First-principles data

Formula; Space group; System; lab value; Theory; Result
KZnVO4; Cc; -; -; r²SCAN; bulk modulus K 35 GPa
YAlSi; Cmcm; -; -; r²SCAN; enthalpy of formation -0.67 eV atom⁻¹
BaBeO2; Cmce; -; -; a calculation of Ce³⁺'s light (PBEsol ΔSCF and a learned potential's force constants); linewidth of each of the two Ce(III) emission sub-bands at 300 K 313 meV
HgPdI3; P-1; -; -; vdW-DF3-opt2; "theoretical density 6.76 g/cm³; energy relative to competing phases 64 meV per atom"
RbGd2F7; Cmmm; -; -; GGA-PBE; V/N 18.8 Å³ per atom
Ta3WC3; R3m; compare: mixture; -; GGA-PBEsol; "volume calculated with the PBEsol functional 11.83 Å³ per atom; PBEsol formation enthalpy ΔH_f at 0 K -0.558 eV atom⁻¹"
BeF2; P42/mmc; -; "BeF2 (amorphous): density = 1.986 g/cm³ (298 K); BeF2 (phase not stated): cohesive energy = 359.4 kcal/mol (experimental atomization energy per formula unit)"; GGA-PBE; "theoretical density 1.27 g/cm³; energy relative to competing phases 62 meV per atom; crystal binding energy relative to isolated atoms 5.21 eV atom⁻¹"
Na3ScThO5; Cm; -; -; r²SCAN; net spin moment 0.00 Bohr magnetons per atom